Computed values

When Na3OCl [R-3] is calculated with r2SCAN, the atomic volume is 20 A^3/atom. Experimentally, Na3OCl (Pm-3m) has a volume of 18.18 Å³/atom (diffraction).
We ran PBE on AlBa3S4Cl [I4/mcm] and found that its ΔEf is -2.0 eV atom⁻¹.
We ran PBE on EuRh2Be2 intermetallic [I4/mmm] and found that its ΔEf is -0.5 eV atom⁻¹.
We ran r2SCAN on KMnSe2O8 [P-1] and found that its spin polarisation of the current along its most favourable direction is 0.0 %, its maximum altermagnetic spin splitting is 0.00 eV and its mean altermagnetic band splitting is 0.000 eV.